DFT results

- antimony (I4₁/amd): DFT (LDA) V/N 27.7 Å³ per atom; vs measured: Sb (R-3m): volume 30.20 Å³/atom (diffraction)
- Na₂LiAg₂F₅ (Imm2), pressure: 9 GPa: DFT-PBE V/N 11.8 Å³ per atom
- Be₃Cu (C2/m), -1% isotropic strain within the (010) plane: PET-OMat-S (machine-learned potential) V/N 8.7 Å³ per atom
- indium monosulfide (I4/mcm), -1.5% strain applied along the [110] axis: revPBE+D3 V/N 26.0 Å³ per atom; vs measured: unstrained InS (Pnnm): volume 23.29 Å³/atom (diffraction)
- ScInAlN₃ (I4mm): DFT-PBE V/N 11.2 Å³ per atom
- Ga₂B₂N₃P (Pmm2), pressure: 2 GPa: rev-vdW-DF2 V/N 12.5 Å³ per atom
- CoN (F-43m), -2.4% uniaxial strain along [111]: DFT-PBE V/N 9.5 Å³ per atom
- HfW₂N₃ (P-3m1), pressure: 4 GPa: MACE-MPA-0 (machine-learned potential) (remark: doubtful: it relaxed to a cell whose proportions differ from the given one's by over 8%) V/N 10.8 Å³ per atom